Computed values

With PBEsol+DMFT, we obtain for PbTi4SiN2 (space group #187) a largest lasting moment of a d shell in the paramagnet of 0.162 μB, a largest instantaneous moment of a d shell of 1.577 μB and a mass enhancement of the quasiparticles of 1.204. With TASK, we obtain for Pt2TiS3Se3 (space group #146) a computed band gap of 1.21 eV. Calculations on Sr2ZrO2S2 (space group I4/mmm) with PBEsol yield a static dielectric constant of 31.6. Calculations on InZnN (space group #129) with r²SCAN+rVV10 yield a computed band gap of 0.00 eV. With MACE-MPA-0 (machine-learned potential), we obtain for Al2Cu2PtCoZr2 (space group #115) (remark: doubtful: the cell is unstable against strain in DFT) a shear modulus (Hill average) of 27.56 GPa, a Young's modulus (Hill average) of 78.02 GPa, an elastic constant C11 of 208.2 GPa, an elastic constant C12 of 106.1 GPa, an elastic constant C13 of 145.0 GPa and an elastic constant C33 of 175.8 GPa. With optB88-vdW, we obtain for PtCoLa2C (space group #123) (same cell size and shape as La2CoAuC) a magnetic moment of 0.00 μB per atom. With r²SCAN+SOC, we obtain for Pt7LuCa2P3 (space group #119) a formation energy of -1.12 eV per atom. Calculations on hexagonal terbium(III) oxide ((0001) biaxial strain, ε = +2%) with PBEsol (remark: doubtful: the cells may be in different spin or electronic states, so their differences needn't come from the stated change) yield a volume of 13.7 Å³ per atom. Measurements on unstrained Tb2O3 (C2/m) find a volume of 14.19 Å³/atom (diffraction).